rhombohedral Th2CoAl3 (R-3m, No. 166)
functional: DFT-r2SCAN
crystal density: 8.30 g/cc
energy above the lowest-energy combination of other phases: 111 meV/atom
cohesion energy: 4.92 eV per atom
density of states at the Fermi energy: 0.60 per eV per atom

Rb2BiSbTe4 (R-3m)
functional: DFT-HSE06
calculated band gap Eg: 1.20 eV

Rh3Zn2Al2 (I4/mmm)
functional: DFT-r2SCAN
net magnetization: 0.00 μ_B/atom

monoclinic KSbBr2F2 (P2/c, No. 13)
functional: r2SCAN+rVV10
volume: 26.2 Å³/atom

hexagonal BaCl3 (P6_3/mmc, No. 194)
functional: r2SCAN+rVV10
crystal density: 3.92 g/cc
energy above the lowest-energy combination of other phases: 230 meV/atom
cohesion energy: 3.63 eV per atom
density of states at the Fermi energy: 0.45 per eV per atom

rhombohedral BaTeO3 (R3m, No. 160)
functional: DFT-PBE
calculated min. direct gap: 1.47 eV
observed: BaTeO3 (P21/m): smallest direct gap 3.8 eV (powder, diffuse reflectance)

CrPSe3 (C2/m)
functional: r2SCAN+rVV10
volume: 22.2 Å³/atom

tetragonal SrPt2Al2 (I4/mmm, No. 139)
functional: r2SCAN, from the optical spectrum
ħω_p (Drude): 5.95 eV

K2GeAs2O6 (R-3m)
functional: DFT-HSE06
static relative permittivity: 11.7

CdIn3Sb4 (P-43m)
functional: r2SCAN+rVV10
heat of formation: -0.11 eV per atom

orthorhombic BrF5 (Cmc2_1, No. 36)
functional: r2SCAN+rVV10
net magnetization: 0.00 μ_B/atom

trigonal CaBe2P2 (P-3m1, No. 164)
functional: r2SCAN, Reuss's bound at 300 K
r2SCAN Reuss-averaged bulk modulus at room temperature: 81 GPa

half-Heusler ScPtSb
functional: derived from a calculation of effective masses (r2SCAN on HSE06+D3's structure, without spin-orbit coupling)
limited DOS mass of electrons calculated with r2SCAN: 2.77 m0

cubic Sr3Tl (Pm-3m, No. 221)
functional: DFT-r2SCAN
volume: 40.2 Å³/atom

tetragonal Sr2TiNbO5S (P4mm, No. 99)
functional: DFT-r2SCAN
remark: the magnetic order is undecided
net magnetization: 0.00 μ_B/atom

hexagonal Zr5Bi3P (P6_3/mcm, No. 193)
functional: DFT-r2SCAN
net magnetization: 0.00 μ_B/atom